## beryllia in P4_2/mnm
r²SCAN results
elastic constant C33: 482.4 GPa
elastic constant C44: 138.9 GPa
Poisson's ratio (Hill average): 0.229
longitudinal speed of sound in a polycrystal: 11.62 km/s
transverse speed of sound in a polycrystal: 6.894 km/s
elastic Debye temperature: 1180 K
experiment: BeO (P63mc): Poisson's ratio 0.26 (ceramic), longitudinal speed of sound 11910 m/s, or 11.91 km/s (porosity 0.006); BeO (hexagonal, P63mc): Debye temperature 1260 K; BeO (wurtzite, P63mc): transverse speed of sound 7.411 km/s (298 K, Hill average from single-crystal constants, ultrasonic pulse)

## Hf3NbPd8 in C2/m, same cell size and shape as NbV3Pd8
r²SCAN results
remark: without LO-TO splitting
top optical phonon: 267 cm-1

## A15 V3Ge
HSE06 results
density of states within about 0.2 eV of the Fermi level: 0.997 states/eV per atom

## GePb2Te3 in P-3m1
PBEsol results
bulk modulus: 48 GPa

## RbClF2 in R-3m
LDA results
calculated band gap: 3.2 eV

## Sn2Si3Ge5 in R3m, sheared by +1.5% between the [0001] and [1-100] axes
PET-OMAD-S (machine-learned potential) results
remark: without LO-TO splitting
top optical phonon: 378 cm-1

## zinc(II) sulfide in P3m1, under biaxial strain of -1% in the (10-10) plane
HSE06 results
lattice constant c: 31.02 Å
density: 4.101 g/cm³
mean distance to the nearest neighbour: 2.337 Å
shortest distance from Zn to its first shell of neighbours: 2.336 Å
longest distance from Zn to its first shell of neighbours: 2.347 Å
strain normal to the (10-10) plane: 0.812 %
experiment: unstrained ZnS (phase not stated): density 4.05 g/cm³

## Ca2ThTeS3 in Amm2
SevenNet-0 (machine-learned potential) results
bulk modulus: 33 GPa

## NaLiCdO2 in C2/m, +0.75% biaxial strain in the (001) plane
MACE-MPA-0 (machine-learned potential) results
energy relative to the unstrained cell: 0.584 meV/atom
mean in-plane stress, positive in tension: 0.896 GPa

## GdCuMnGe2 in I-4m2
SevenNet-l3i5 (machine-learned potential) results
lowest optical phonon at the zone centre (negative if imaginary): 84.08 cm⁻¹

## cubic ReO3 in Pm-3m, +1.5% uniaxial strain along [111]
PBEsol results
phonon-limited resistivity at 300 K: 5 μΩ cm
experiment: unstrained ReO3 (Pm-3m): resistivity 9.2 μΩ cm (295 K)

## LuNi2B2C in I4/mmm
AM05 results
density of states within about 0.2 eV of the Fermi level: 0.508 states/eV per atom

## HgMn3SeTe3 in P3m1, same cell size and shape as HgZn3SeTe3
r²SCAN results
mean distance to the nearest neighbour: 2.618 Å
mean distance from the Mn site to its 4 nearest neighbours: 2.628 Å

## Mg4ZnCd3Hg4 in P-43m
PBEsol results
bulk modulus: 49 GPa

## SrCaPtAg in C2
SevenNet-0 (machine-learned potential) results
volume: 27 Å³/atom

## Ca2IrH5 in I4mm
r²SCAN results
hole mass (harmonic mean over directions): 1.021 m_e